First-principles data

Formula; Symmetry; Case; Functional; Remark; Atomic volume [A^3/atom]; experimental value
LaGaAl3; I4mm; -; LDA; -; 19.7; -
B2 MgAu; Pm3̄m, no. 221; (001) plane strained biaxially by +2.25%; HSE12+SOC; doubtful: the k-mesh, or the interpolation on it, may be too coarse; 17.9; unstrained MgAu (Pm-3m): volume = 17.48 Å³/atom (diffraction)